According to MGGAC, orthorhombic ordered Cs0.5Li0.5I (100) (space group Immm, no. 71) (film thickness 11.7 Å) has a calculated lowest direct band-gap energy E_dir of 5.166 eV. At the HISS level, the (110) surface of NH4At (space group P-43m) (6.2 Å film) shows a calculated lowest direct band-gap energy E_dir of 3.698 eV. According to HSE06, an isolated sheet of trigonal germanium(II) iodide (GeI2) (space group P-3m1, no. 164) (2L) has a calculated lowest direct band-gap energy E_dir of 2.926 eV. At the MS1 level, the (100) surface of Mg2ZnO3 (space group P4/nmm) (9.0 Å film) shows a calculated lowest direct band-gap energy E_dir of 1.323 eV. According to r2SCAN, orthorhombic Sr2ZnPAs (space group Cmc21, no. 36) has a calculated lowest direct band-gap energy E_dir of 0.908 eV. At the HSEsol level, monoclinic Cd2P3I (space group C2/c, no. 15) shows a calculated lowest direct band-gap energy E_dir of 2.238 eV. When Cd2P3I (Cc) is measured, the band gap is 1.83 eV. At the HSEsol level, orthorhombic BaMg2S3 (space group Immm, no. 71) shows a calculated lowest direct band-gap energy E_dir of 3.212 eV. At the HSE06 level, a thin film exposing the (101) face of RbIF (≈8-Å-thick layer, indices in the ordered crystal's lattice basis) shows a calculated lowest direct band-gap energy E_dir of 2.649 eV.